Q: What does MACE-MPA-0 (machine-learned potential) give for MnFe2Co2Ni7 (P-4m2)?
A: The bulk modulus B_0 is 192 GPa.

Q: What does SevenNet-0+D3(BJ) (machine-learned potential) give for In1 P1 (uniaxial strain ε = -0.5% along [110]) (remark: without LO-TO splitting)?
A: The maximum zone-center phonon frequency (no LO-TO splitting) is 279 cm⁻¹.
As measured, unstrained In1 P1 (zincblende, F-43m) has a highest zone-centre phonon of 308.2 cm⁻¹ (4.2 K, quoted from earlier work).

Task: estimate the PBEsol result for Al2 B1 In1 N4 (P3m1).
Answer: mean atomic volume 10.5 Å³/atom

Task: estimate the PBEsol result for Ga2 In1 P3 (Imm2) (under biaxial strain of +1% in the (001) plane).
Answer: strain energy per atom 1.510 meV/atom and average in-plane normal stress (+ tensile, − compressive) 1.165 GPa

Task: estimate the PBEsol result for a two-dimensional crystal of Se2 W1.
Answer: E_vac − E_VBM 5.15 eV

Task: estimate the LDA result for Pd1 Rb2 Te2 (Immm) (under biaxial strain of +1.5% in the (001) plane).
Answer: minimum optical phonon frequency ω_min at the Γ point (imaginary modes negative) 42.72 cm⁻¹

Task: estimate the GFN1-xTB (tight binding) result for B7 In1 N8 (Cmm2) (under 4 GPa).
Answer: CBM effective mass 1.10 mₑ

Task: estimate the PET-OMat-S (machine-learned potential) result for Bi1 K2 Mg2 Sb1 (P4mm).
Answer: formation energy from the elements -0.52 eV/atom